Q: What does r2SCAN give for wurtzite zinc sulfide (+1% [0001] uniaxial strain, lateral dimensions fixed)?
A: The calculated Eg (direct) is 2.808 eV.
When unstrained ZnS (2H, P63mc) is measured, the band gap is 3.91 eV (2 K, gap at Gamma).

Q: What does vdW-DF give for NaNCO [No. 160] (biaxial ε∥ = -1%, (11-20) plane)?
A: The calculated Eg (direct) is 4.698 eV.

Q: What does HSE06@PBE give for rhombohedral lanthanum aluminate (at a pressure of 2 GPa)?
A: The calculated Eg (direct) is 5.942 eV.
Experiment gives LaAlO3 (perovskite, R-3c) at ambient pressure a band gap of 5.6 eV.

Task: estimate the HSE06@PBE result for wurtzite gallium nitride (at a pressure of 9 GPa).
Answer: calculated Eg (direct) 3.551 eV
In experiments on GaN (wurtzite, P63mc) at ambient pressure, the band gap is 3.4 eV (at Γ).

Task: estimate the GW (G0W0@PBE) result for rhombohedral sodium azide.
Answer: calculated Eg (direct) 7.681 eV

Q: What does revPBE give for cubic boron arsenide [No. 216] (at a pressure of 16 GPa)?
A: The calculated Eg (direct) is 3.416 eV.
When BAs (F-43m) at ambient pressure is measured, the smallest direct gap is 4.12 eV (298 K, ellipsometry).

Q: What does HSE06@PBE give for GaAl2As3 [Imm2]?
A: The calculated Eg (direct) is 2.193 eV.

Q: What does PBEsol give for ordered ZnS0.5Se0.5 [No. 156] (biaxial ε∥ = -1%, (0001) plane)?
A: The calculated Eg (direct) is 1.464 eV.

Q: What does WC give for perovskite potassium magnesium fluoride [No. 221]?
A: The calculated Eg (direct) is 7.522 eV.

Task: estimate the HSE06 result for ZnTe [F-43m] (-0.5% biaxial strain in the (110) plane).
Answer: calculated Eg (direct) 2.284 eV
Experiment gives unstrained ZnTe (F-43m) a band gap of 2.26 eV (298 K).

Q: What does GW (G0W0@PBE) give for rock-salt CaS [Fm-3m] (+1.2% uniaxial strain along [001])?
A: The calculated Eg (direct) is 4.963 eV.
When unstrained CaS (NaCl type, Fm-3m) is measured, the smallest direct gap is 5.34 eV (single crystal, 2 K, direct gap at X point).

Task: estimate the PBE0 result for c-boron phosphide (biaxial ε∥ = +2.4%, (001) plane).
Answer: calculated Eg (direct) 4.651 eV
As measured, BP (F-43m) has a smallest direct gap of 4.25 eV (film, photo- and electroreflectance).